Simulation summary

* TiSi7C8 in #156, under biaxial strain of -1.5% in the (0001) plane: DFT-LDA unit cell dimension a 3.037 Å, unit-cell parameter c 20.46 Å, calculated density 3.460 g cm⁻³, ⟨d_NN⟩ 1.868 Å, shortest bond length from Ti to its first coordination sphere 1.952 Å, maximum first-shell bond length around titanium 2.043 Å
* TiSiC2 in P3m1: PET-OMat-S+D3(BJ) (machine-learned potential) lowest zone-centre optic mode frequency (negative when imaginary) 52.13 cm⁻¹
* Hf2ZrS6 in #164, under biaxial strain of -0.75% in the (0001) plane: PBE+D3(BJ) perpendicular strain ε_⊥ along the (0001) normal 0.280 %
* NbAl2 in #139, external pressure of 9 GPa: DFT (PBEsol) unit cell dimension a 3.028 Å, unit-cell parameter c 9.924 Å, calculated density 5.359 g cm⁻³, ⟨d_NN⟩ 2.673 Å, shortest bond length from Nb to its first coordination sphere 2.740 Å, maximum first-shell bond length around niobium 3.253 Å
* palladium in #227: PET-OMat-S (machine-learned potential) volume per atom 16.2 A^3/atom [expt.: Pd (Fm-3m): volume = 14.75 Å³/atom (diffraction)]
* Hg4MnB2O6 in Pnnm: PBE+U total magnetic moment per atom 0.38 Bohr magnetons per atom
* In5Sn in #155: DFT (PBE) formation energy per atom 0.02 eV/atom
* W3Pt in #221: DFT (PBE) C44 184.7 GPa, isotropic Poisson ratio (VRH) 0.321, longitudinal wave velocity of the polycrystalline aggregate 4.862 km/s, isotropic aggregate V_S 2.495 km/s, θ_D^el 331.1 K
* SrPbTi2O6 in #123, -3% [001] uniaxial strain, lateral dimensions fixed: DFT (PBE) ⟨d_NN⟩ 2.106 Å, shortest bond length from Pb to its first coordination sphere 2.781 Å, maximum first-shell bond length around lead 2.794 Å
* Fe4Co2PtNi in Amm2, -3.6% uniaxial strain along [100]: LAK near-Fermi-level density of states (DOS, window half-width ≈ 0.2 eV) 0.648 states/eV per atom, spin polarization near E_F -61.34 %, max. atomic spin moment m_s 3.041 Bohr magnetons
* TaWMo in #42, under uniaxial strain of -3% in the [100] direction: DFT (PBE) volume per atom 16.4 A^3/atom
* RhAgCu4 in #166: r2SCAN meta-GGA (remark: doubtful: it includes the strain energy of another functional's geometry) formation energy per atom 0.54 eV/atom
* GeSiCSn in #160: rev-vdW-DF2 near-Fermi-level density of states (DOS, window half-width ≈ 0.2 eV) 0.375 states/eV per atom, mean magnitude of the group velocity on the Fermi surface 8.071 10⁵ m/s
* MgHg2ZnSe4 in #121: DFT (PBE) average electron effective mass 0.05 m₀
* tetragonal CaTiO3 in I4/mcm, +2.4% biaxial strain in the (001) plane: r2SCAN meta-GGA calculated band gap E_g 2.59 eV [expt.: unstrained CaTiO3 (Pnma): band gap = 3.5 eV (approximate value)]
* TaMoS4, atomically thin sheet: DFT (PBEsol) near-Fermi-level density of states (DOS, window half-width ≈ 0.2 eV) 0.437 states/eV per atom
* CuAu-type NiPt: RPBE near-Fermi-level density of states (DOS, window half-width ≈ 0.2 eV) 1.498 states/eV per atom, mean magnitude of the group velocity on the Fermi surface 3.250 10⁵ m/s, spin polarization near E_F -63.75 %, max. atomic spin moment m_s 0.834 Bohr magnetons [expt.: Ni0.5Pt0.5 (alloy, Fm-3m): ordered moment = 0.28 μB (for Ni, magnetic diffuse neutron scattering)]
* Na2TaNbO6 in #225: HSE06@PBE calculated band gap E_g 3.75 eV
* defect chalcopyrite mercury indium selenide, under biaxial strain of -1.5% in the (001) plane: DFT (PBE) unit cell dimension a 5.928 Å, unit-cell parameter c 11.99 Å, calculated density 5.881 g cm⁻³, ⟨d_NN⟩ 2.648 Å, shortest bond length from In to its first coordination sphere 2.636 Å, maximum first-shell bond length around indium 2.644 Å [expt.: unstrained HgIn2Se4 (defect chalcopyrite, I-4): a = 5.764, c = 11.8 Å (298 K), density = 6.3 g/cm³]
* lithium zinc antimonide in #186, under uniaxial strain of -1.2% in the [010] direction: DFT-LDA direction-averaged hole mass m_h (harmonic mean) 0.212 m₀, strain energy 0.804 meV per atom, tension-positive uniaxial stress -1.031 GPa
* ordered AlSe0.5S0.5 in #187, under biaxial strain of -0.75% in the (0001) plane: GW (G0W0 from PBE) calculated minimum direct band gap 3.274 eV
* Cd2Hg2S3Te in P3m1: r2SCAN meta-GGA volume per atom 28.0 A^3/atom
* TlVCGe in #160: PET-OMat-S (machine-learned potential) shear modulus (VRH average) 4.74 GPa, modulus of elasticity (Hill average) 13.73 GPa, C11 46.82 GPa, C12 38.40 GPa, C13 48.21 GPa, C33 75.16 GPa
* RbNbO3 in Amm2, on the lattice of KNbO3: DFT (PBEsol) calculated minimum direct band gap 2.569 eV